Computed values

Calculations on trigonal SnGe7Si4 (#156) (+3% biaxial strain in the (0001) plane) with DFT (PBEsol) yield a unit cell dimension a of 4.113 Å, a cell parameter along the c axis of 19.61 Å, a theoretical density of 4.274 g/cm3, a ⟨d_NN⟩ of 2.462 Å, a shortest Ge nearest-neighbour distance of 2.415 Å and a longest Ge–X distance (X = first-shell neighbor) of 2.507 Å.

Calculations on trigonal CoAgCu (#156) (-4.5% biaxial strain in the (0001) plane) with DFT (PBEsol) yield a unit cell dimension a of 2.520 Å, a cell parameter along the c axis of 13.33 Å, a theoretical density of 10.44 g/cm3, a ⟨d_NN⟩ of 2.500 Å, a shortest Cu nearest-neighbour distance of 2.489 Å and a longest Cu–X distance (X = first-shell neighbor) of 2.741 Å.

Experiment gives unstrained Sr5Si3 (I4/mcm) a = 8.089, c = 15.733 Å (298 K, diffraction). Calculations on Sr5Si3 (I4/mcm) (+1% biaxial strain in the (001) plane) with DFT (PBEsol) yield a unit cell dimension a of 8.053 Å, a cell parameter along the c axis of 15.51 Å, a theoretical density of 3.449 g/cm3, a ⟨d_NN⟩ of 3.068 Å, a shortest Si nearest-neighbour distance of 2.450 Å and a longest Si–X distance (X = first-shell neighbor) of 3.403 Å.

With DFT (PBE), we obtain for rhombohedral CsPt2Se3 (#166) a unit cell dimension a of 7.552 Å, a cell parameter along the c axis of 21.84 Å, a theoretical density of 7.020 g/cm3, a ⟨d_NN⟩ of 2.676 Å, a shortest Pt nearest-neighbour distance of 2.476 Å and a longest Pt–X distance (X = first-shell neighbor) of 2.550 Å.

Experimentally, RbGdW2O8 (C2/c) has a = 10.695, b = 10.502, c = 7.606 Å (single crystal, 295 K, single-crystal X-ray diffraction, on the paper's own axes). With PBE+U, we obtain for RbGdW2O8 (C2/c) a unit cell dimension a of 11.12 Å, a unit-cell edge length b of 10.85 Å, a cell parameter along the c axis of 7.505 Å and a cell angle beta (conventional cell) of 130.4 °.

With DFT (PBE), we obtain for orthorhombic ErCo2Ni3In (#62) a unit cell dimension a of 8.165 Å, a unit-cell edge length b of 4.712 Å and a cell parameter along the c axis of 10.37 Å.

Experimentally, unstrained LaCl3 (P63/m) has a = 7.478, c = 4.375 Å. Experimentally, unstrained LaCl3 (hexagonal, P63/m) has a density of 3.842 g/cm³ (293 K). Calculations on hexagonal LaCl3 (P63/m) (-0.8% biaxial strain in the (0001) plane) with DFT (PBEsol) yield a unit cell dimension a of 7.368 Å, a cell parameter along the c axis of 4.341 Å, a theoretical density of 3.992 g/cm3, a ⟨d_NN⟩ of 2.911 Å, a shortest Cl nearest-neighbour distance of 2.911 Å and a longest Cl–X distance (X = first-shell neighbor) of 2.920 Å.

Calculations on trigonal ReSnTe4 (#156) with rev-vdW-DF2 yield a unit cell dimension a of 3.972 Å, a cell parameter along the c axis of 12.45 Å, a theoretical density of 7.960 g/cm3 and a ⟨d_NN⟩ of 2.840 Å.

With DFT (PBEsol), we obtain for Co3NiSi4 (R3) (+0.75% biaxial strain in the (0001) plane) a unit cell dimension a of 6.262 Å, a cell parameter along the c axis of 7.606 Å, a theoretical density of 6.709 g/cm3, a ⟨d_NN⟩ of 2.314 Å, a shortest Si nearest-neighbour distance of 2.309 Å and a longest Si–X distance (X = first-shell neighbor) of 2.754 Å.

With DFT (PBE), we obtain for a 2D sheet of HfSnS2Se2 a unit cell dimension a of 3.703 Å, a unit-cell edge length b of 6.572 Å, a ⟨d_NN⟩ of 2.620 Å and a geometric thickness (center to center of the outermost atoms) of 3.279 Å.

With DFT (PBEsol), we obtain for tetragonal Mg2HgSeTe2 (#119) a unit cell dimension a of 4.505 Å, a cell parameter along the c axis of 18.43 Å, a theoretical density of 5.179 g/cm3, a ⟨d_NN⟩ of 2.697 Å, a shortest Hg nearest-neighbour distance of 2.806 Å and a longest Hg–X distance (X = first-shell neighbor) of 2.806 Å.

With DFT (PBEsol), we obtain for rhombohedral Ti3NbN4 (#166) (+1.5% biaxial strain in the (0001) plane) a unit cell dimension a of 3.040 Å, a cell parameter along the c axis of 58.58 Å, a theoretical density of 6.217 g/cm3, a ⟨d_NN⟩ of 2.127 Å, a shortest Nb nearest-neighbour distance of 2.191 Å and a longest Nb–X distance (X = first-shell neighbor) of 2.195 Å.

Calculations on hexagonal Gd3MnPb3Bi2 (#193) with PBE+U yield a unit cell dimension a of 9.511 Å and a cell parameter along the c axis of 6.387 Å.

With DFT (PBE), we obtain for CoNi3Si8 (Pmmm) a unit cell dimension a of 3.830 Å, a unit-cell edge length b of 5.401 Å, a cell parameter along the c axis of 7.658 Å, a theoretical density of 4.820 g/cm3, a ⟨d_NN⟩ of 2.327 Å and a shortest Co nearest-neighbour distance of 2.315 Å.

With PBE+D3(BJ), we obtain for monoclinic W3MoTe8 (#6) (-2% uniaxial strain along [100]) a unit cell dimension a of 6.154 Å, a unit-cell edge length b of 3.499 Å, a cell parameter along the c axis of 13.67 Å, a theoretical density of 9.414 g/cm3, a ⟨d_NN⟩ of 2.740 Å and a shortest Te nearest-neighbour distance of 2.713 Å.

Calculations on orthorhombic AuAg9In2 (#65) with DFT (PBE) yield a unit cell dimension a of 5.884 Å, a unit-cell edge length b of 17.87 Å, a cell parameter along the c axis of 4.246 Å, a theoretical density of 10.40 g/cm3, a ⟨d_NN⟩ of 2.931 Å and a shortest Ag nearest-neighbour distance of 2.909 Å.

With PBE+U, we obtain for Sr2Mn2Ni5F18 (P-1) a unit cell dimension a of 6.880 Å, a unit-cell edge length b of 7.357 Å and a cell parameter along the c axis of 7.652 Å.

Experimentally, unstrained Ba2YNbO6 (Fm-3m) has a = 8.441 Å (X-ray powder diffraction). Experimentally, unstrained Ba2YNbO6 (Fm-3m) has a density of 6.11 g/cm³. With DFT (PBE), we obtain for cubic Ba2YNbO6 (#225) (+1.5% uniaxial strain along [111]) a unit cell dimension a of 8.522 Å, a theoretical density of 5.931 g/cm3, a ⟨d_NN⟩ of 2.231 Å, a shortest Y nearest-neighbour distance of 2.251 Å, a longest Y–X distance (X = first-shell neighbor) of 2.251 Å and an average transverse strain of -0.439 %.

Calculations on Nb4FeGeSi2 (I4/mcm) with DFT (PBE) yield a unit cell dimension a of 10.00 Å and a cell parameter along the c axis of 4.988 Å.

With DFT (PBEsol), we obtain for tetragonal PbGe (#119) a unit cell dimension a of 5.635 Å, a cell parameter along the c axis of 3.136 Å, a theoretical density of 9.333 g/cm3 and a ⟨d_NN⟩ of 2.925 Å.

With rev-vdW-DF2, we obtain for rhombohedral Ge2BiSbTe5 (#160) a unit cell dimension a of 4.260 Å, a cell parameter along the c axis of 53.64 Å, a theoretical density of 6.582 g/cm3, a ⟨d_NN⟩ of 2.973 Å, a shortest Ge nearest-neighbour distance of 2.839 Å and a longest Ge–X distance (X = first-shell neighbor) of 2.848 Å.

Calculations on orthorhombic Sr2BiNbO6 (#38) with DFT-LDA yield a unit cell dimension a of 8.068 Å, a unit-cell edge length b of 6.114 Å, a cell parameter along the c axis of 6.417 Å, a theoretical density of 6.013 g/cm3 and a ⟨d_NN⟩ of 2.070 Å.

Calculations on monoclinic YGaAl2N4 (#12) (+0.5% uniaxial strain along [100]) with r2SCAN meta-GGA yield a unit cell dimension a of 10.24 Å, a unit-cell edge length b of 3.058 Å, a cell parameter along the c axis of 5.313 Å, a theoretical density of 5.442 g/cm3, a ⟨d_NN⟩ of 2.052 Å and a shortest Al nearest-neighbour distance of 1.970 Å.

Measurements on unstrained TiO2 (anatase, I41/amd) find a = 3.784, c = 9.514 Å and a density of 3.84 g/cm³. Calculations on anatase (TiO2) (+2% biaxial strain in the (001) plane) with DFT (PBEsol) yield a unit cell dimension a of 3.855 Å, a cell parameter along the c axis of 9.297 Å, a theoretical density of 3.840 g/cm3, a ⟨d_NN⟩ of 1.961 Å, a shortest Ti nearest-neighbour distance of 1.961 Å and a longest Ti–X distance (X = first-shell neighbor) of 1.965 Å.